B₇H₃O₆S₃ (No. 146) by PBE => heat of formation -1.31 eV/atom
CsF₄Fe (No. 123) by r2SCAN+U fit to orders => magnon bandwidth W from a fit to the energies of magnetic configurations 42 meV, Curie-Weiss temperature from energy mapping -424 K, spin-wave velocity v_sw from exchange constants fitted to different magnetic orders 17.5 km s⁻¹ [measured: CsF4Fe (α): Curie-Weiss temperature = -390 K (high-temperature fit)]
CuF₆Ni (No. 148) by r2SCAN+U => heat of formation -1.74 eV/atom
Li2TlS2 (I4/mmm) by PBE => magnetic moment 0.00 μ_B/atom
monoclinic NaS₂Sb (No. 15), carriers: both by a calculation of masses (PBEsol's bands fitted to HSE06's, with spin-orbit coupling) => minimum same-k energy spacing from the lowest conduction band to the next near the conduction band minimum in HSE06 0.00 eV, avg. m_h* at the HSE06 level 0.38 m_e, smallest principal hole effective mass (HSE06) 0.26 m_e, HSE06-calculated hole mass m_h along the highest-mass direction 0.85 m_e, HSE06 density-of-states hole mass m_dh 0.40 m_e, assured HSE06 hole DOS effective mass 0.40 m_e
ZrIrSb (F-43m), start: r²SCAN by GW (G0W0 from r2SCAN) => calculated E_gap 1.91 eV [measured: optical gap = 1.9 eV (diffuse reflectance)]
Co2VO5 (C2/c) by r2SCAN+U => magnetic moment 0.00 μ_B/atom
Cl₃CsCu (No. 221) by r2SCAN+rVV10 => V/N 23.4 A^3/atom [measured: Cl3CsCu (P6122): volume = 26.94 Å³/atom (diffraction)]
H₂O₂Pb (No. 33), gap: HSE06, wavelength: 589, thickness: 500 by an independent-particle absorption spectrum (r2SCAN+rVV10, shifted to HSE06's gap) => Abbe number V_d 23.4
Be₃N₃V (No. 187) by HSE06 => calculated E_gap 1.38 eV
Ni3Cl8 (P-3m1) by r²SCAN => heat of formation -0.71 eV/atom
CoKO₂ (No. 92) by r2SCAN+U => heat of formation -1.39 eV/atom
Sr2ZnO2Br2 (P21/m) by HSEsol => V/N 24.9 A^3/atom
CsAlS2 (P-43m) by G0W0 from r2SCAN, before the exciton => one-shot GW bandgap before subtracting the exciton binding energy 5.49 eV
trigonal HfMo₂O₈ (No. 164) by HSE06 => V/N 17.6 A^3/atom
alpha-cristobalite GeO2 (P41212) by HSE06 => calculated E_gap 5.50 eV [measured: GeO2 (rutile, P42/mnm): band gap = 4.68 eV]